{"compound": "GeN4Si2", "space_group": "I-42d", "method": "vdW-DF-cx", "calculated max. energy gap near EF [eV]": 3.106, "calculated HOMO-LUMO energy gap ΔEHL [eV]": 3.106}
{"compound": "ordered Ca0.75Sr0.25", "space_group": "Pm-3m", "system": "(111) surface, slab thickness = 12.9 Å", "method": "GGA-PBEsol", "remark": "doubtful", "density of electronic states g(E) within roughly 0.2 eV on either side of the Fermi level [states/eV per atom]": 1.498}
{"compound": "AlAs5In5P", "space_group": "Pmm2", "method": "WC", "calculated VBM–CBM gap [eV]": 0.00}
{"compound": "HfMoN2", "space_group": "P-6m2", "system": "(11-20) surface, slab thickness = 8.8 Å", "method": "AM05", "density of electronic states g(E) within roughly 0.2 eV on either side of the Fermi level [states/eV per atom]": 0.440}
{"compound": "Ag3BiIn2O6", "space_group": "C2/m", "method": "revPBE+D3(BJ)", "remark": "doubtful: the cell and its end members may not have kept one structure", "mixing energy relative to AgInO2 and AgBiO2 in the R-3m structure [meV/atom]": -9.046}
{"compound": "SnGe5", "space_group": "Imm2", "method": "PET-OMAD-S (machine-learned potential)", "ΔHf [eV/atom]": 0.02}
{"compound": "AlIn3Ga2Se6", "system": "sheet", "method": "PBE+D3", "remark": "doubtful", "conduction band minimum below the vacuum level [eV]": 4.11}
{"compound": "B2Ir3La", "space_group": "P6/mmm", "method": "vdW-DF", "density of electronic states g(E) within roughly 0.4 eV on either side of the Fermi level [states/eV per atom]": 0.397}
{"compound": "D019 Mg0.75Cd0.25", "method": "PBEsol+D3(BJ)", "remark": "doubtful", "density of electronic states g(E) within roughly 0.4 eV on either side of the Fermi level [states/eV per atom]": 0.330}
{"compound": "Sn4S5Se3", "space_group": "Cm", "system": "sheet, 1 layer", "method": "optB88-vdW", "remark": "doubtful", "valence band maximum below the vacuum level [eV]": 6.45}
{"compound": "As2OSr4", "space_group": "I4/mmm", "system": "(100) surface, slab thickness = 4.8 Å", "method": "GGA-PBEsol", "mean distance to the closest neighbouring atom [Å]": 2.711, "film thickness (nucleus to nucleus) [Å]": 2.720, "smallest interatomic separation [Å]": 2.415}
{"compound": "monoclinic GeAs", "space_group": "C2/m", "system": "sheet, 2 layers", "method": "HSE06@PBE", "calculated VBM–CBM gap [eV]": 1.49, "experiment": "bulk GeAs (monoclinic layered, C2/m): band gap = 0.8 eV (single crystal, 77 K, scanning tunnelling spectroscopy)"}
{"compound": "CoNi2Si6", "space_group": "Immm", "system": "(110) surface, slab thickness = 12.3 Å", "method": "GGA-PBEsol", "surface energy σ [J/m2]": 1.42}
{"compound": "O4SnTi", "space_group": "Pmn21", "method": "rigid-ion Morse (force field)", "V/N [Å³ per atom]": 11.2}
{"compound": "CsCl-type LiAg", "space_group": "Pm-3m", "system": "(110) surface, 13.2 Å film", "method": "PBE+D3", "remark": "doubtful", "density of electronic states g(E) within roughly 0.2 eV on either side of the Fermi level [states/eV per atom]": 0.304}
{"compound": "dhcp Cu", "system": "(0001) surface, slab thickness = 14.5 Å", "method": "RPBE", "density of electronic states g(E) within roughly 0.2 eV on either side of the Fermi level [states/eV per atom]": 0.330}
{"compound": "MoSTe", "space_group": "P-3m1", "system": "neutral vacancy on the S sublattice (V_S), +3% biaxial strain in the (0001) plane of the ordered structure, 24-atom supercell", "method": "rev-vdW-DF2", "remark": "doubtful", "total spin moment ms of the cell [Bohr magnetons]": 0.125, "largest atomic spin magnetic moment [Bohr magnetons]": 0.039}
{"compound": "reidite (ZrSiO4)", "space_group": "I41/a", "system": "(001) surface, 10.5 Å film", "method": "DFT-LDA", "valence band maximum below the vacuum level [eV]": 7.74}
{"compound": "vacancy-ordered double perovskite Cs2I6Pt", "system": "neutral vacancy on the Cs sublattice (V_Cs), 36 atoms per supercell", "method": "PBE0", "calculated max. energy gap near EF [eV]": 0.997, "calculated HOMO-LUMO energy gap ΔEHL [eV]": 0.426, "total spin moment ms of the cell [Bohr magnetons]": 1, "largest atomic spin magnetic moment [Bohr magnetons]": 0.035, "experiment": "undoped Cs2I6Pt (Fm-3m): band gap = 1.3 eV (powder, experimental gap)"}
{"compound": "ordered ZrS0.5Se1.5", "space_group": "Cm", "system": "sheet, 3-layer stack", "method": "PBE0@PBE", "calculated direct gap Eg,dir [eV]": 2.082}
{"compound": "Ba2Sn2HfZr3O12", "space_group": "Cm", "method": "GGA-PBE", "V/N [Å³ per atom]": 15.0}
{"compound": "rock-salt PbSe", "space_group": "Fm-3m", "system": "(001) surface, slab thickness = 12.2 Å", "method": "GGA-PBE", "calculated VBM–CBM gap [eV]": 0.95, "experiment": "bulk PbSe (Fm-3m): band gap = 0.27 eV (approximate)"}
{"compound": "ordered Ba3Si0.5Ge0.5I2", "space_group": "Fdd2", "method": "PW91", "remark": "doubtful", "average electron effective mass [m₀]": 0.46}
{"compound": "AlCInTe", "space_group": "R3m", "method": "PET-MAD-S 1.6 (machine-learned potential)", "elastic stiffness coefficient c44 [GPa]": 10.88}
{"compound": "BaS2Te", "space_group": "P-421m", "system": "(100) surface, slab thickness = 7.2 Å", "method": "HSE06@PBE", "valence band maximum below the vacuum level [eV]": 6.00}
{"compound": "ordered In0.5Ga0.5ScO3", "space_group": "R3", "method": "SevenNet-l3i5 (machine-learned potential)", "ΔHf [eV/atom]": -2.57}
{"compound": "MoCoSi", "space_group": "F-43m", "system": "(110) surface, 5.9 Å film", "method": "SevenNet-0 (machine-learned potential)", "surface energy σ [J/m2]": 1.58}
{"compound": "SnO2", "space_group": "Cmmm", "system": "neutral Sn vacancy (site 2 of 2), under -2.4% of biaxial strain in the (110) plane, 24-atom cell", "method": "GGA-PBE", "mean outward displacement of first-shell atoms from the defect site [Å]": 0.023, "maximum host-atom displacement Δr_max [Å]": 0.068}
{"compound": "PbTe2Zn", "space_group": "P63mc", "method": "DFT-LDA", "remark": "doubtful: the gap is so narrow that the bands may be inverted", "orientationally averaged effective hole mass (harmonic average) [m₀]": 0.284}
{"compound": "CrMo3N4", "space_group": "P-3m1", "method": "GGA-PBE", "remark": "doubtful", "V/N [Å³ per atom]": 9.6}
{"compound": "In2Ni", "space_group": "I4/mcm", "system": "(100) surface, slab thickness = 9.5 Å", "method": "GGA-PBE", "remark": "doubtful: it includes the strain energy of another functional's geometry", "surface energy σ [J/m2]": 0.74}
{"compound": "InO3Sc", "space_group": "R3c", "system": "Ce replacing In (Ce_In), 1 out of 8", "method": "HSE", "calculated max. energy gap near EF [eV]": 3.081, "calculated HOMO-LUMO energy gap ΔEHL [eV]": 1.047, "total spin moment ms of the cell [Bohr magnetons]": 1, "largest atomic spin magnetic moment [Bohr magnetons]": 0.911}